DFT results

Crystal & Symmetry & System & Method & Remark & Result & measured \\
\hline
rhombohedral SrHf(BO$_{3}$)$_{2}$ & R$\bar{3}$, #148 & - & PBE0 & - & static relative permittivity 10.6 & - \\
tetragonal Ba$_{2}$YCu$_{3}$O$_{6}$ & P4/mmm, #123 & - & r²SCAN+U & - & incompressibility 107 GPa & bulk modulus = 125 GPa (tetragonal, high-pressure X-ray diffraction) \\
Cs2SiSe3 & C2/m & - & r²SCAN's bands fitted to HSE06's (with spin-orbit coupling) & - & E$_{g}$ used (HSE06+SOC) 3.15 eV & - \\
orthorhombic InGa$_{2}$N$_{3}$ & Cmc2$_{1}$, #36 & - & HSE06 hybrid DFT & - & calculated bandgap energy 2.20 eV & - \\
orthorhombic Pu$_{2}$Si$_{3}$ & Fmmm, #69 & wavelength: 555, thickness: 200 & r²SCAN, for the best-conducting or the mean polarisation & - & lowest plasmon energy for the most conductive or the average polarisation 15.50 eV & - \\
NiAsO3 & P1 & - & r²SCAN+U, quasi-harmonic to first order & - & average linear thermal expansion coefficient at 300 K (r2SCAN+U) 7.9 10⁻⁶/K; mean α$_{L}$ (r²SCAN+U, 300–1000 K) 9.3 10⁻⁶/K; mode-averaged Gruneisen parameter ⟨γ⟩ at T = 300 K calculated with r²SCAN+U 0.80; product of volumetric thermal expansion coefficient and isothermal bulk modulus at 300 K (r2SCAN+U) 2.05 MPa/K & - \\
orthorhombic FeSbO$_{4}$ & Cmmm, #65 & - & r²SCAN+U, with HSE06's ε∞ & - & frequency of the highest optical mode at the Γ point (LO–TO splitting included) 794 cm-1; Pekar factor 1/ε$_{∞}$ − 1/ε_0 0.147 & - \\
calcite-type VBO$_{3}$ & - & temperature: 300 & Boltzmann equation in PET-OMat, on a structure that the potential relaxed and DFT didn't & without scattering by spins & lattice thermal conductivity along the b axis at 300 K from the Boltzmann transport equation with a machine-learning potential 31.70 W m-1 K-1; lattice thermal conductivity κ$_{L}$ in the c direction at 300 K from the phonon BTE with a machine learning interatomic potential 29.24 W m-1 K-1 & - \\
monoclinic ordered Sc$_{0.125}$Al$_{0.875}$N & Cm, #8 & - & r²SCAN, without spin-orbit coupling, over all directions & - & m$_{e}$* 0.32 m_0 & - \\
monoclinic ordered Sn$_{0.5}$Ge$_{0.5}$Se (010) surface & Pm, #6 & - & r²SCAN+rVV10 & - & E$_{surf}$ 0.35 J/m2 & - \\
triclinic Co$_{2}$As$_{2}$O$_{5}$ & P$\bar{1}$, #2 & - & Boltzmann equation in r²SCAN+U & without scattering by spins & r2SCAN+U Boltzmann-transport phonon thermal conductivity anisotropy factor (highest/lowest direction) at T = 300 K 2.27; lattice thermal conductivity along the least conductive direction at 300 K (r2SCAN+U) 1.27 W m-1 K-1; r2SCAN+U BTE lattice thermal conductivity κ$_{lat}$ at 300 K, averaged over x, y and z 2.11 W m-1 K-1 & - \\
monoclinic Pd$_{5}$Se$_{4}$ (10$\bar{3}$) surface & P2$_{1}$/c, #14 & - & r2SCAN meta-GGA & - & E$_{surf}$ 0.58 J/m2 & - \\
ZrMnSi & Pnma & (013) surface & r²SCAN+rVV10 & - & E$_{surf}$ 2.38 J/m2 & - \\
rhombohedral PbTi(BO$_{3}$)$_{2}$ & R$\bar{3}$, #148 & - & r²SCAN with the gap of HSE06, with independent particles & - & max. principal optical refractive index extrapolated to zero photon energy 2.10; WDD single-effective-oscillator energy E$_{o}$ 7.7 eV & - \\
orthorhombic Ba$_{3}$Ga$_{4}$ & Immm, #71 & - & r²SCAN+rVV10 & - & volume per atom 32.0 A^3/atom & - \\
monoclinic AgInSeS & Cc, #9 & - & r²SCAN+rVV10 & - & formation energy from the elements -0.53 eV per atom & - \\
trigonal NiHf$_{2}$N$_{2}$ & P$\bar{3}$m1, #164 & - & r2SCAN meta-GGA & - & density ρ 10.40 g/cm³; energy above the convex hull of competing phases 547 meV per atom; E$_{coh}$ 6.45 eV per atom; DOS at E$_{F}$ 0.30 per eV per atom & - \\
hexagonal Ca$_{3}$AlN$_{3}$ & P6$_{3}$/m, #176 & - & HSE06 hybrid DFT & - & calculated bandgap energy 1.76 eV & - \\
Y3GaO6 & R-3 & - & r2SCAN meta-GGA & - & density ρ 5.34 g/cm³; energy above the convex hull of competing phases 47 meV per atom; E$_{coh}$ 6.63 eV per atom & - \\
rhombohedral ZnAlSbTe & R3m, #160 & - & strained cells' stresses (r²SCAN+rVV10) & - & longitudinal modulus used as AMSET input 92 GPa & - \\
monoclinic BiRuTe & P2$_{1}$/c, #14 & - & r²SCAN+rVV10 & - & formation energy from the elements -0.23 eV per atom & - \\
cubic NiO & - & double counting: following, kelvin: 600 & r²SCAN+DMFT at 600 K & - & minimum of the magnetic-ion character at the VBM and at the CBM (DMFT, 0 if gapless or if the gap is set by a wide band) 0.00 % & - \\
orthorhombic Y$_{2}$Ru$_{3}$Ge$_{5}$ & Ibam, #72 & - & r2SCAN meta-GGA & - & formation energy from the elements -0.68 eV per atom & - \\
orthorhombic AlSiCN & Pmn2$_{1}$, #31 & temperature: 600, bands: hse06, carriers: holes, doping: 19 & strained cells' stresses (r²SCAN) & - & longitudinal modulus used as AMSET input 432 GPa & - \\
TlPd2Se3 & P-3m1 & temperature: 300 & GGA-PBEsol & - & 4ph share of the total scattering rate of heat-carrying phonons in a PBEsol phonon BTE calculation at 300 K 10.4 %; mean free path at which the normalised cumulative κ$_{ph}$ reaches 0.5 at 300 K in PBEsol BTE calculations 23.2 nm & - \\
rhombohedral ordered Mg$_{0.8}$Zn$_{0.2}$S & R3m, #160 & - & DD-r²SCANH with spin-orbit coupling & - & calculated bandgap energy 4.85 eV & - \\
tetragonal Ba$_{2}$Tl & I4/mmm, #139 & - & vdW-DF3-opt2 & - & formation energy from the elements -0.35 eV per atom & - \\
orthorhombic SrCa$_{2}$WN$_{4}$ & Pbca, #61 & - & a fit to the RPA's screening (on r²SCAN's bands) & - & screening wave vector 1.32 Å⁻¹ & - \\
tetragonal Hf$_{2}$NbTc$_{3}$ & P4/mmm, #123 & - & r2SCAN meta-GGA & - & spectral width of the hyperbolic region 0.00 eV; CIELAB chroma C*$_{ab}$ 6; color coordinate L* 75; a* (redness/greenness) 0.00; b* value -6; minimum plasma frequency over polarization directions 5.92 eV & - \\
orthorhombic GaTaO$_{4}$ & Pnc2, #30 & - & Boltzmann equation in r²SCAN & - & ratio of coherence conductivity κ$_{c}$ to total lattice thermal conductivity κ$_{L}$ at 300 K (BTE with the r2SCAN functional) 7.39 %; ratio of maximum to minimum directional lattice thermal conductivity at 300 K from the Boltzmann transport equation with the r2SCAN functional 1.50; lattice thermal conductivity along the least conductive direction at 300 K (BTE, r2SCAN) 5.04 W m-1 K-1; average phonon linewidth-to-frequency ratio at 300 K from the Boltzmann transport equation with r2SCAN 2.49 %; r2SCAN direction-averaged lattice thermal conductivity κ$_{L}$ at 300 K 6.69 W m-1 K-1 & - \\
Cu2Sb-type MnAlGe & P4/nmm, #129 & - & r2SCAN meta-GGA & - & volume per atom 14.8 A^3/atom & volume = 15.15 Å³/atom (diffraction) \\
orthorhombic KSrNb$_{2}$O$_{6}$F & Ima2, #46 & - & r2SCAN meta-GGA & - & shear modulus of elasticity 53 GPa; elastic modulus (E) 137 GPa & - \\